[r2SCAN] BaAu2P4 (Fddd), P = 2 GPa: mean atomic volume = 22.2 A^3/atom [expt.: BaAu2P4 (Fddd) at ambient pressure: volume 22.54 Å³/atom (293 K, diffraction)]